Calculated properties

PBE run on zinc-blende AlAs (F-43m) finished: average electronic part of the relative permittivity = 9.593, long-wavelength index of refraction (isotropic average) = 3.097, birefringence (ne − no) = 0.000; vs experiment: electronic permittivity 8.16 (zincblende), refractive index 2.97 (300 K)
PBE run on cubic Na3SbSe4 (I-43m) (remark: doubtful) finished: average electronic part of the relative permittivity = 6.014, long-wavelength index of refraction (isotropic average) = 2.452
PBEsol run on rock-salt BaTe finished: average electronic part of the relative permittivity = 6.250, long-wavelength index of refraction (isotropic average) = 2.500, birefringence (ne − no) = 0.000; vs experiment: electronic permittivity 5.66 (rock-salt), refractive index 2.44 (cubic, at 589 nm, 298 K)
LDA run on Al2As3In (I-4m2) (remark: doubtful) finished: average electronic part of the relative permittivity = 11.05
PBE run on AgAlTe2 (I-42d), biaxially strained by +0.75% in the (001) plane (remark: doubtful) finished: average electronic part of the relative permittivity = 8.837, long-wavelength index of refraction (isotropic average) = 2.973
PBE+D3(BJ) run on O1-NiO2, biaxially strained by +1% in the (0001) plane (remark: doubtful) finished: average electronic part of the relative permittivity = 13.64
BLYP run on Cs2SiF6 (Fm-3m), on the lattice of Cs2GeF6 finished: average electronic part of the relative permittivity = 1.988, long-wavelength index of refraction (isotropic average) = 1.410, birefringence (ne − no) = 0.000; vs experiment: unstrained Cs2SiF6 (cubic, Fm-3m): refractive index 1.391 (at 589 nm)
PBE run on sphalerite TeZn, biaxially strained by +0.5% in the (001) plane (remark: doubtful) finished: average electronic part of the relative permittivity = 9.094, long-wavelength index of refraction (isotropic average) = 3.016; vs experiment: unstrained TeZn (F-43m): electronic permittivity 7.28 (300 K); unstrained TeZn (zincblende, F-43m): refractive index 3.06 (single crystal, at 589 nm, 298 K)
PBE run on Al4As4GaP (R3m) (remark: doubtful) finished: average electronic part of the relative permittivity = 9.911, long-wavelength index of refraction (isotropic average) = 3.148
PBE+D3(BJ) run on Au2BrI (I41md) finished: average electronic part of the relative permittivity = 5.721, long-wavelength index of refraction (isotropic average) = 2.392
PBE run on Cd2SSe (P3m1) (remark: doubtful) finished: average electronic part of the relative permittivity = 7.317, long-wavelength index of refraction (isotropic average) = 2.705; vs experiment: Cd2SSe (alloy, P63mc): refractive index 2.35 (film, transmission)
PBEsol run on Sc2YAlN4 (Cm) (remark: doubtful) finished: average electronic part of the relative permittivity = 9.824